compound  symmetry  case  theory  remark  result  measured
Be2TeO5  C2/c  -  DFT (r2SCAN)  -  bulk modulus 125 GPa  -
orthorhombic sodium gallium bismuth antimonide NaGaBiSb3  Pnma  -  r2SCAN+rVV10  -  atomic volume 30.7 Å3/atom  -
BiFeO3  Cm  -  r2SCAN+U  -  total magnetic moment per atom 0.00 Bohr magnetons per atom  BiFeO3 (perovskite): saturation moment per atom 0.01 μB (in a saturating field, 5 K, weak ferromagnetism of canted antiferromagnet, epitaxial film, SQUID magnetometry)
α-WB  -  (0 0 1) face  DFT (r2SCAN)  -  E_surf 2.72 J m-2  -
sanmartinite (ZnWO4)  -  -  DFT (r2SCAN)  -  density 7.91 g/cm3; cohesive energy of the solid 5.61 eV atom⁻¹  density 7.87 g/cm³
Zn4B6O13  I-43m  -  hybrid DFT (HSE06)  -  calculated bandgap 5.48 eV  band gap 5.71 eV (UV cutoff edge in transmission)
tetragonal barium vanadium oxide BaV4O9  P4/n  -  r2SCAN+U  -  site magnetic moment (max.) 0.70 Bohr magnetons; Js 0.00 T; energy of the lowest non-ferromagnetic order relative to the ferromagnetic state -2 meV per magnetic atom  -
orthorhombic zinc tin oxide ZnSn3O7  Pmn21  -  DFT (r2SCAN)  -  calculated bandgap 1.78 eV  -
monoclinic AgAuSb2Te2  Cc  temperature: 300  r2SCAN+rVV10  -  κL along the highest-κ direction at 300 K (r2SCAN, BTE) 1.75 W/(m K); r2SCAN-BTE orientationally averaged lattice thermal conductivity at 300 K in the isotopically pure limit 1.44 W/(m K); 4ph scattering rate Γ_4ph normalised by the total rate for heat-carrying modes at 300 K (BTE with r2SCAN force constants) 14.2 %; phonon mean free path at 50% cumulative lattice thermal conductivity at 300 K (BTE, r2SCAN) 32.0 nm; κ_lat along the a axis at 300 K from the phonon Boltzmann equation in r2SCAN 1.73 W/(m K); r2SCAN lattice thermal conductivity κL in the b direction at 300 K from the phonon Boltzmann equation 0.85 W/(m K)  -
rhombohedral lanthanum scandium telluride LaScTe2  R-3m  -  DFT (r2SCAN)  -  density 6.16 g/cm3; energy relative to competing phases 53 meV atom⁻¹; cohesive energy of the solid 4.66 eV atom⁻¹; N(EF) 0.70 per eV per atom  -
orthorhombic copper aluminum tin sulfide Cu13Al2SnS16  Pmm2  (1 1 2) face  DFT (r2SCAN)  -  E_surf 0.50 J m-2  -
monoclinic Be2B2O5  Cm  -  DFT (r2SCAN)  -  bulk modulus 186 GPa  -
orthorhombic mercury tantalum oxide HgTa2O6  Pnma  -  DFT (r2SCAN)  -  atomic volume 13.3 Å3/atom  -
monoclinic magnesium tungsten oxide Mg4W2O9  C2/c  -  r2SCAN+U  the magnetic order is undecided  total magnetic moment per atom 0.13 Bohr magnetons per atom  -
beta-Ga2O3  C2/m  temperature: 300  DFT (r2SCAN)  -  lattice thermal conductivity κL in the c direction at 300 K from the phonon BTE with the r2SCAN functional 17.06 W/(m K)  thermal conductivity 0.2 W/(cm K) (β)
monoclinic Cu3PSe3S  Cm  -  derived from AMSET without the carriers' screening of phonons (r2SCAN's bands fitted to HSE06's, with spin-orbit coupling), and from the phonons' Boltzmann equation (r2SCAN)  -  ZT at optimal n-type doping (T = 300 K, calculated κL) 0.15  -